We ran r2SCAN+D3(BJ)-ATM on triclinic ordered Ga₁.₅Al₀.₅NSb (P1, no. 1) and found that its density of states within about 0.4 eV of the Fermi energy is 0.157 states/eV per atom.
When Fe2RuCo5Ni2 (Cm) is calculated with BEEF-vdW, the net magnetic moment μ is 1.38 μB/atom.
When orthorhombic ordered ZrIrSi₀.₅Ge₀.₅ (Pmn2₁, no. 31) is calculated with SevenNet-0 (machine-learned potential), the G_Hill is 39.46 GPa, the E_Hill is 110.0 GPa, the max. Γ phonon freq. (computed cell) is 332.8 cm⁻¹, the mixing energy relative to ZrIrGe and ZrIrSi in the Pnma structure is 6.705 meV atom⁻¹, the VRH Poisson's ratio is 0.394 and the polycrystalline longitudinal elastic wave velocity v_l is 4.530 km s⁻¹.
When the (110) surface of Mg3La4Co2 (P2/m) (9.9 Å film) is calculated with PBEsol, the surface formation energy is 0.98 J m⁻².
We ran LDA on Pt3Al (P4/mbm) (remark: doubtful: it includes the strain energy of another functional's geometry) and found that its formation enthalpy is -0.72 eV atom⁻¹. As measured, it has a formation enthalpy of -280 kJ/mol (quoted from the de Boer 1988 and Pretorius 1991 compilations).
We ran HSE06 on a (100)-oriented tetragonal GaZn₂AgO₄ surface (I4̄2m, no. 121) (9.6 Å film) and found that its electron affinity (EA) is 5.71 eV.
When In incorporated on the Si sublattice in orthorhombic Ti₅Ge₂Si (Fmmm, no. 69) (1 in 4) is calculated with r²SCAN, the a-axis length is 9.422 Å, the cell parameter along the b axis is 9.422 Å, the c-axis length is 11.62 Å, the average of the 10 shortest interatomic distances from the doping site is 2.867 Å and the ΔV/V (per-atom volumes) is 1.915 %.
We ran PBEsol on a (010)-oriented monoclinic Sc₆Se₂S₃ surface (C2/m, no. 12) (16.4 Å film) and found that its E_vac − E_F is 3.41 eV.
When monoclinic Sn₃RhCa₃ (C2/m, no. 12) is calculated with PBEsol, the mean atomic volume is 26.0 Å³ per atom.
We ran LDA on SbAt3 (R-3) and found that its formation enthalpy is -0.39 eV atom⁻¹.
We ran LDA on a neutral C interstitial in orthorhombic Cu₅Ag₂Ni (Pmmm, no. 47) (32-atom cell, from the pure elements) (remark: doubtful: it includes the strain energy of another functional's geometry) and found that its ΔE_f is 1.13 eV.
We ran r2SCAN+D4 on Ga incorporated on the Tl sublattice in rhombohedral TlKO₂ (R3̄m, no. 166) (1 in 13) and found that its calculated widest band gap in the vicinity of the Fermi level is 1.334 eV and its calculated energy of the lowest unoccupied state relative to the highest occupied state is 1.334 eV.
We ran rev-vdW-DF2 on rhombohedral SnGeO₃ (R3̄, no. 148) and found that its energy at which optical absorption first reaches 10 per micrometre is 2.941 eV, its R(589 nm) is 16.98 %, its real refractive index (589 nm) is 2.402, its extinction coefficient k at 589 nm is 0.000, its real refractive index (193 nm) is 2.121 and its extinction coefficient k at 193 nm is 0.897.
When a (110)-oriented tetragonal Ni₅Ir₄ surface (I4/mmm, no. 139) (11.0 Å film) is calculated with PBEsol, the density of states within about 0.2 eV of the Fermi energy is 1.679 states/eV per atom.
We ran r2SCAN+D3(BJ)-ATM on Hf substituting for Sc (3-fold site) in Sc3C2Sb (P63/mmc) (1 in 18) (remark: doubtful: the cells may differ in a second way, such as a distortion that only some of them made, so their differences needn't come from the stated change) and found that its substitutional energy is -1.33 eV.
When a neutral Se monovacancy (4-fold site) in orthorhombic CuUCsSe₃ (Cmcm, no. 63) (36-atom cell) is calculated with PBEsol, the density of states within about 0.4 eV of the Fermi energy is 1.088 states/eV per atom, the spin polarization near E_F is 96.61 %, the total magnetic moment per cell is 14 μB and the maximum site-projected spin moment is 2.207 μB.